| Formula | Space group | System | Method | Remark | Result | observed |
|---|---|---|---|---|---|---|
| 2H-silver aluminium oxide | - | - | HSE06+BSE | - | electron–hole binding energy of the lowest direct excitonic state 0.317 eV; n_BSE(589 nm) 2.464 | - |
| calcite-type strontium carbonate | No. 167 | - | HSE06+BSE | - | electron–hole binding energy of the lowest direct excitonic state 2.817 eV; n_BSE(589 nm) 1.692 | SrCO3 (Pnma): refractive index 1.61 (at 589 nm) |
| Ba1 Ca2 O6 Se1 | No. 148 | - | HSE06+BSE | - | electron–hole binding energy of the lowest direct excitonic state 1.780 eV; energy of the first bright exciton 4.159 eV; n_BSE(589 nm) 1.935 | - |
| Sr2Hf3O8 | C2/m | at 1.5 GPa | G0W0+BSE | - | electron–hole binding energy of the lowest direct excitonic state 0.937 eV; energy of the first bright exciton 5.994 eV; n_BSE(589 nm) 1.935 | - |
| Ba1 F6 S1 | No. 5 | - | HSE06+BSE | - | electron–hole binding energy of the lowest direct excitonic state 2.176 eV; energy of the first bright exciton 4.002 eV; n_BSE(589 nm) 1.681 | - |
| I1 Li2 Lu1 O6 | No. 148 | at 8 GPa | HSE06+BSE | doubtful | electron–hole binding energy of the lowest direct excitonic state 1.606 eV; energy of the first bright exciton 4.571 eV; n_BSE(589 nm) 1.996 | - |
| monoclinic wolframite scandium orthoniobate | - | +3% biaxial strain in the (001) plane | HSE06+BSE | - | electron–hole binding energy of the lowest direct excitonic state 0.639 eV; energy of the first bright exciton 4.560 eV; n_BSE(589 nm) 2.342 | - |
| Br4 Ca2 F2 K1 Na1 | No. 38 | - | HSE06+BSE | - | electron–hole binding energy of the lowest direct excitonic state 0.873 eV; energy of the first bright exciton 4.903 eV; n_BSE(589 nm) 1.808 | - |
| F4 Ga1 Rb1 | No. 123 | - | HSE06+BSE | - | electron–hole binding energy of the lowest direct excitonic state 1.742 eV; energy of the first bright exciton 6.429 eV; n_BSE(589 nm) 1.502 | - |
| Cd1 F6 In1 Mo1 | No. 149 | - | G0W0+BSE | - | electron–hole binding energy of the lowest direct excitonic state 3.199 eV; energy of the first bright exciton 3.108 eV | - |
| Mg2 O7 Sr1 Zr2 | No. 44 | on the lattice of SrMg2Ti2O7 | HSE06+BSE | - | electron–hole binding energy of the lowest direct excitonic state 0.589 eV; energy of the first bright exciton 4.859 eV; n_BSE(589 nm) 2.007 | - |
| Ba2 La1 Nb1 O6 | No. 87 | - | HSE06+BSE | doubtful | electron–hole binding energy of the lowest direct excitonic state 0.627 eV; energy of the first bright exciton 4.273 eV; n_BSE(589 nm) 2.233 | - |
| YTaO4 (yttrium orthotantalate) | No. 30 | on the lattice of ScTaO4 | HSE06+BSE | - | electron–hole binding energy of the lowest direct excitonic state 0.556 eV; n_BSE(589 nm) 2.218 | - |
| SrCa2S3 | P-3m1 | on the lattice of SrCa2Se3 | HSE06+BSE | - | electron–hole binding energy of the lowest direct excitonic state 0.462 eV; n_BSE(589 nm) 2.338 | - |
| Cl1 H1 In1 | No. 139 | at 4 GPa | G0W0+BSE | - | electron–hole binding energy of the lowest direct excitonic state 0.443 eV; n_BSE(589 nm) 2.513 | - |
| Br4 Cd1 Na2 | No. 65 | - | HSE06+BSE | - | electron–hole binding energy of the lowest direct excitonic state 0.972 eV; energy of the first bright exciton 3.765 eV; n_BSE(589 nm) 1.949 | - |
| SrSc2O4 | Fd-3m | - | HSE06+BSE | - | electron–hole binding energy of the lowest direct excitonic state 0.771 eV; energy of the first bright exciton 4.983 eV; n_BSE(589 nm) 2.050 | - |
| SnO2 (tin(IV) oxide) | No. 122 | - | HSE06+BSE | - | electron–hole binding energy of the lowest direct excitonic state 1.136 eV; energy of the first bright exciton 3.042 eV; n_BSE(589 nm) 1.859 | SnO2 (P42/mnm): exciton binding 0.03 eV (from the exciton spectra), refractive index 2 (mean index) |
| Si4S7O | P1 | - | HSE06+BSE | - | electron–hole binding energy of the lowest direct excitonic state 0.576 eV; n_BSE(589 nm) 2.431 | - |
| Ba1 Nb1 O6 Sc1 Sr1 | No. 8 | - | G0W0+BSE | - | electron–hole binding energy of the lowest direct excitonic state 0.560 eV; n_BSE(589 nm) 2.227 | - |
| Br1 H3 O1 | No. 160 | - | HSE06+BSE | - | electron–hole binding energy of the lowest direct excitonic state 0.739 eV; energy of the first bright exciton 5.003 eV; n_BSE(589 nm) 1.793 | - |
| KRbNaBiF6 | F-43m | - | HSE06+BSE | - | electron–hole binding energy of the lowest direct excitonic state 1.938 eV; energy of the first bright exciton 4.429 eV; n_BSE(589 nm) 1.634 | - |
| Mg2 O4 Zr1 | No. 74 | - | HSE06+BSE | - | electron–hole binding energy of the lowest direct excitonic state 1.149 eV; energy of the first bright exciton 4.642 eV; n_BSE(589 nm) 1.902 | - |
| Li2SiF6 (lithium silicofluoride) | No. 162 | on the lattice of Li2TiF6 | HSE06+BSE | - | electron–hole binding energy of the lowest direct excitonic state 2.463 eV; energy of the first bright exciton 8.506 eV; n_BSE(589 nm) 1.455 | - |